Computed values

crystal; space group; functional; result; measured
D019 WIr3; P63/mmc; r²SCAN; "ω_p 5.1 eV; RMS Fermi speed 0.52 ×10⁶ m/s; density of states at the Fermi level for both spins 0.52 per eV per atom; electron–phonon mass-enhancement parameter λ 0.40; transport e-ph coupling strength (λ_tr) 0.41; phonon energy ħω where cumulative λ_tr(ω) reaches λ_tr/2 19 meV"; -
BaPd2P4; I4/mmm; r²SCAN; "ω_p 3.0 eV; RMS Fermi speed 0.52 ×10⁶ m/s; density of states at the Fermi level for both spins 0.24 per eV per atom; electron–phonon mass-enhancement parameter λ 0.38; transport e-ph coupling strength (λ_tr) 0.41; phonon energy ħω where cumulative λ_tr(ω) reaches λ_tr/2 12 meV"; -
Y2PdPt3Al2; P3m1; PBEsol + spin-orbit coupling; "ω_p 4.3 eV; RMS Fermi speed 0.49 ×10⁶ m/s; ω_log 14 meV; Allen–Dynes root-mean-square phonon frequency ω_2 18 meV; product λ⟨ω²⟩ of electron-phonon coupling strength and mean-square phonon energy 110 meV²; λ-weighted median phonon energy 14 meV"; -
beta-WP2; -; PBEsol + spin-orbit coupling; "ω_p 2.3 eV; RMS Fermi speed 0.38 ×10⁶ m/s; ω_log 26 meV; Allen–Dynes root-mean-square phonon frequency ω_2 32 meV; product λ⟨ω²⟩ of electron-phonon coupling strength and mean-square phonon energy 220 meV²; λ-weighted median phonon energy 22 meV"; -
Pd7P3; R-3; PBEsol; "plasma energy ħω_p along a 2.9 eV; c-axis plasma frequency 3.0 eV"; -
CoGaAl; Pnma; r²SCAN; "ω_p 3.6 eV; RMS Fermi speed 0.41 ×10⁶ m/s; density of states at the Fermi level for both spins 0.44 per eV per atom; electron–phonon mass-enhancement parameter λ 0.22; transport e-ph coupling strength (λ_tr) 0.22; phonon energy ħω where cumulative λ_tr(ω) reaches λ_tr/2 25 meV"; -
Hf2Ni; I4/mcm; PBEsol + spin-orbit coupling; "plasma energy ħω_p along a 1.5 eV; c-axis plasma frequency 1.8 eV"; -
La2Ru3RhSi4; P-4m2; r²SCAN; "ω_p 3.9 eV; RMS Fermi speed 0.49 ×10⁶ m/s; density of states at the Fermi level for both spins 0.42 per eV per atom; electron–phonon mass-enhancement parameter λ 0.29; transport e-ph coupling strength (λ_tr) 0.31; phonon energy ħω where cumulative λ_tr(ω) reaches λ_tr/2 16 meV"; -
Pt2Al3; P-3m1; r²SCAN; "ω_p 5.5 eV; RMS Fermi speed 1.06 ×10⁶ m/s; ω_log 21 meV; Allen–Dynes root-mean-square phonon frequency ω_2 28 meV; product λ⟨ω²⟩ of electron-phonon coupling strength and mean-square phonon energy 130 meV²; λ-weighted median phonon energy 20 meV"; -
EuAuGe; Imm2; PBEsol; "plasma frequency of the majority-spin carriers 1.9 eV; N(E_F) for majority spin 0.53 per eV per atom; electron-phonon coupling strength in the majority-spin channel 0.23; electron–phonon transport coupling constant λ_tr for majority-spin carriers 0.24; minority-spin plasma energy 2.0 eV; minority-spin DOS at E_F 0.15 per eV per atom"; -
In3Se4; R-3m; r²SCAN; "ω_p 3.3 eV; RMS Fermi speed 0.89 ×10⁶ m/s; ω_log 6.5 meV; Allen–Dynes root-mean-square phonon frequency ω_2 9.1 meV; product λ⟨ω²⟩ of electron-phonon coupling strength and mean-square phonon energy 60 meV²; λ-weighted median phonon energy 6.4 meV"; -
ZrHg3; Pm-3m; r²SCAN; "ω_p 4.7 eV; RMS Fermi speed 0.47 ×10⁶ m/s; ω_log 8.0 meV; Allen–Dynes root-mean-square phonon frequency ω_2 10 meV; product λ⟨ω²⟩ of electron-phonon coupling strength and mean-square phonon energy 65 meV²; λ-weighted median phonon energy 7.6 meV"; -
SrPd2As2; I4/mmm; r²SCAN; "ω_p 4.8 eV; RMS Fermi speed 0.70 ×10⁶ m/s; density of states at the Fermi level for both spins 0.36 per eV per atom; electron–phonon mass-enhancement parameter λ 0.63; transport e-ph coupling strength (λ_tr) 0.62; phonon energy ħω where cumulative λ_tr(ω) reaches λ_tr/2 7.0 meV"; electron–phonon coupling constant 0.443 (by McMillan's formula, inverted McMillan formula from Tc and the Debye temperature)
Co8N; Fm-3m; PBEsol; "plasma frequency of the majority-spin carriers 2.1 eV; N(E_F) for majority spin 0.23 per eV per atom; electron-phonon coupling strength in the majority-spin channel 0.19; electron–phonon transport coupling constant λ_tr for majority-spin carriers 0.20; minority-spin plasma energy 3.1 eV; minority-spin DOS at E_F 0.79 per eV per atom"; -
Hf3Se2; I4/mmm; r²SCAN; "ω_p 3.5 eV; RMS Fermi speed 0.60 ×10⁶ m/s; ω_log 11 meV; Allen–Dynes root-mean-square phonon frequency ω_2 13 meV; product λ⟨ω²⟩ of electron-phonon coupling strength and mean-square phonon energy 50 meV²; λ-weighted median phonon energy 11 meV"; -
TbPdTl; P-62m; r²SCAN; "ω_p 3.6 eV; RMS Fermi speed 0.35 ×10⁶ m/s; density of states at the Fermi level for both spins 0.86 per eV per atom; electron–phonon mass-enhancement parameter λ 0.71; transport e-ph coupling strength (λ_tr) 0.62; phonon energy ħω where cumulative λ_tr(ω) reaches λ_tr/2 9.5 meV"; -
Zr3Al4C6; R-3m; r²SCAN; "ω_p 2.5 eV; RMS Fermi speed 0.45 ×10⁶ m/s; ω_log 39 meV; Allen–Dynes root-mean-square phonon frequency ω_2 52 meV; product λ⟨ω²⟩ of electron-phonon coupling strength and mean-square phonon energy 600 meV²; λ-weighted median phonon energy 51 meV"; -
LaPdSb2; P4/nmm; PBEsol + spin-orbit coupling; "ω_p 3.5 eV; RMS Fermi speed 0.39 ×10⁶ m/s; density of states at the Fermi level for both spins 0.77 per eV per atom; electron–phonon mass-enhancement parameter λ 1.49; transport e-ph coupling strength (λ_tr) 1.26; phonon energy ħω where cumulative λ_tr(ω) reaches λ_tr/2 4.2 meV"; -
LaCuSi; P63/mmc; r²SCAN; "ω_p 2.4 eV; RMS Fermi speed 0.40 ×10⁶ m/s; ω_log 14 meV; Allen–Dynes root-mean-square phonon frequency ω_2 19 meV; product λ⟨ω²⟩ of electron-phonon coupling strength and mean-square phonon energy 85 meV²; λ-weighted median phonon energy 15 meV"; -
Hf2TiN; Immm; r²SCAN; "ω_p 3.7 eV; RMS Fermi speed 0.43 ×10⁶ m/s; ω_log 19 meV; Allen–Dynes root-mean-square phonon frequency ω_2 29 meV; product λ⟨ω²⟩ of electron-phonon coupling strength and mean-square phonon energy 270 meV²; λ-weighted median phonon energy 16 meV"; -
B19 WIr; Pmma; r²SCAN; "ω_p 6.7 eV; RMS Fermi speed 0.65 ×10⁶ m/s; ω_log 17 meV; Allen–Dynes root-mean-square phonon frequency ω_2 18 meV; product λ⟨ω²⟩ of electron-phonon coupling strength and mean-square phonon energy 160 meV²; λ-weighted median phonon energy 18 meV"; -
YCu2Ge2; I4/mmm; r²SCAN; "ω_p 4.8 eV; RMS Fermi speed 0.79 ×10⁶ m/s; density of states at the Fermi level for both spins 0.23 per eV per atom; electron–phonon mass-enhancement parameter λ 0.27; transport e-ph coupling strength (λ_tr) 0.27; phonon energy ħω where cumulative λ_tr(ω) reaches λ_tr/2 15 meV"; -
Ir2ZrIn; I4/mmm; r²SCAN; "plasma energy ħω_p along a 2.2 eV; c-axis plasma frequency 8.5 eV"; -
Ni3Cu; R-3m; PBEsol; "plasma frequency of the majority-spin carriers 4.9 eV; N(E_F) for majority spin 0.19 per eV per atom; electron-phonon coupling strength in the majority-spin channel 0.06; electron–phonon transport coupling constant λ_tr for majority-spin carriers 0.059; minority-spin plasma energy 3.6 eV; minority-spin DOS at E_F 1.18 per eV per atom"; -
YRh3C; Pm-3m; r²SCAN; "ω_p 2.0 eV; RMS Fermi speed 0.47 ×10⁶ m/s; density of states at the Fermi level for both spins 0.09 per eV per atom; electron–phonon mass-enhancement parameter λ 0.12; transport e-ph coupling strength (λ_tr) 0.10; phonon energy ħω where cumulative λ_tr(ω) reaches λ_tr/2 15 meV"; -